Task: estimate the GFN1-xTB (tight binding) result for rutile (TiO₂) (+1.2% biaxial strain in the (001) plane).
Answer: calculated smallest direct gap 1.521 eV
Experiment gives unstrained TiO2 (rutile, P42/mnm) a smallest direct gap of 3.2 eV.

Task: estimate the GW (G0W0 from PBE) result for ZrSi₂O₆ [No. 5] (+2% uniaxial strain along [100]).
Answer: calculated smallest direct gap 7.660 eV

Task: estimate the r²SCAN0 result for ordered Ge₂.₅Sn₀.₅N₄ [No. 6].
Answer: calculated smallest direct gap 3.750 eV

Q: What does GFN1-xTB (tight binding) give for GeSi2N4 [P21/m]?
A: The calculated smallest direct gap is 3.884 eV.

Q: What does HSE06@PBE give for Ca₄CSeI₂ [No. 12] (on the lattice of Ca4CTeI2)?
A: The calculated smallest direct gap is 1.860 eV.

Task: estimate the PBE0@PBE result for BaCa₂Sn₃O₉ [No. 123].
Answer: calculated smallest direct gap 4.703 eV

Q: What does LDA give for ordered Sc₀.₅In₀.₅N [No. 166] (-1.5% uniaxial strain along [0001])?
A: The calculated smallest direct gap is 2.747 eV.

Q: What does PBEsol give for BaSrHf2O6 [I-42m] (+2% biaxial strain in the (110) plane)?
A: The calculated smallest direct gap is 3.714 eV.

Task: estimate the LDA result for LiSbSe₂ [No. 156].
Answer: calculated smallest direct gap 0.372 eV

Q: What does HSE06@PBE give for RbCdGeAs₂ [No. 2] (-2.4% uniaxial strain along [100])?
A: The calculated smallest direct gap is 1.341 eV.

Q: What does HSEsol give for a free-standing 2D crystal of Al₆Se₅S (+0.5% biaxial strain in its plane)?
A: The calculated smallest direct gap is 2.735 eV.

Q: What does GW (G0W0 from PBE) give for InGa₂P₃ [No. 146] (at 4.5 GPa)?
A: The calculated smallest direct gap is 1.797 eV.

Q: What does HSE06@PBE give for Rb₂AgPO₄ [No. 11]?
A: The calculated smallest direct gap is 3.995 eV.

Task: estimate the GFN1-xTB (tight binding) result for ordered Sn₀.₁₂₅Si₀.₈₇₅C [No. 6] (+4.5% shear strain between [010] and [100]).
Answer: calculated smallest direct gap 2.263 eV

Task: estimate the GW (G0W0 from PBE) result for rock-salt SrS [Fm-3m] (+3.6% biaxial strain in the (110) plane).
Answer: calculated smallest direct gap 4.546 eV
In experiments on unstrained SrS (NaCl type, Fm-3m), the smallest direct gap is 4.83 eV (single crystal, 2 K, direct gap at X point).

Task: estimate the HSEsol result for ordered Hf₀.₂₅Ti₀.₇₅O₂ [No. 6].
Answer: calculated smallest direct gap 4.771 eV

Task: estimate the rSCAN result for rock-salt TlI.
Answer: calculated smallest direct gap 2.353 eV
As measured, TlI (Cmcm) has a band gap of 2.8 eV.

Q: What does r²SCAN give for RbCdF₃ [No. 221] (-2.25% biaxial strain in the (110) plane, other dimensions held)?
A: The calculated smallest direct gap is 5.316 eV.

Task: estimate the GLLB-SC result for ordered LiTa₀.₅Nb₀.₅O₃ [No. 146] (-3% uniaxial strain along [0001], other dimensions held).
Answer: calculated smallest direct gap 6.257 eV

Task: estimate the GW (G0W0 from PBE) result for ordered Mg₀.₅Zn₀.₅O [No. 156].
Answer: calculated smallest direct gap 3.495 eV
When Mg0.5Zn0.5O (alloy, P63mc) is measured, the band gap is 4.5 eV (film).

Q: What does HSE06@PBE give for Sr₃P₄ [No. 43]?
A: The calculated smallest direct gap is 1.702 eV.

Task: estimate the rev-vdW-DF2 result for TiGeO4 [P21/c].
Answer: calculated smallest direct gap 1.407 eV

Q: What does HSE06@PBE give for Sr₂ZrSnO₆ [No. 83]?
A: The calculated smallest direct gap is 5.377 eV.

Q: What does PBEsol give for ZrSi3O8 [Pm]?
A: The calculated smallest direct gap is 4.016 eV.

Q: What does r²SCAN0 give for AgAuSe [No. 63] (on the lattice of AgAuS) (remark: doubtful: the k-mesh, or the interpolation on it, may be too coarse)?
A: The calculated smallest direct gap is 1.272 eV.

Task: estimate the r²SCANh result for MgZnSbI [P3m1] (on the lattice of MgZnAsI).
Answer: calculated smallest direct gap 0.293 eV

Q: What does GW (G0W0 from LDA) give for cubic Rb₂Se (at 4 GPa)?
A: The calculated smallest direct gap is 4.008 eV.

Q: What does HSE06@PBE give for ordered Ba₀.₅Ca₀.₅F₂ [No. 123]?
A: The calculated smallest direct gap is 8.544 eV.

Q: What does PW91 give for AuSbS2 [P3m1]?
A: The calculated smallest direct gap is 0.444 eV.

Q: What does PBE0 give for sulvanite-type Cu₃TaSe₄ [No. 215] (+2.4% uniaxial strain along [111], other dimensions held)?
A: The calculated smallest direct gap is 3.745 eV.

Q: What does HSE06@PBE give for CdI2-type SnSe₂ (-1.5% biaxial strain in the (0001) plane, other dimensions held)?
A: The calculated smallest direct gap is 1.757 eV.
Experimentally, unstrained SnSe2 (CdI2 type (C6), P-3m1) has a smallest direct gap of 1.62 eV (direct transition, optical absorption).

Task: estimate the GW (G0W0 from PBE) result for zinc-blende AlN (+2% biaxial strain in the (111) plane, other dimensions held).
Answer: calculated smallest direct gap 5.244 eV
Measurements on AlN (F-43m) find a smallest direct gap of 5.93 eV (film, spectroscopic ellipsometry).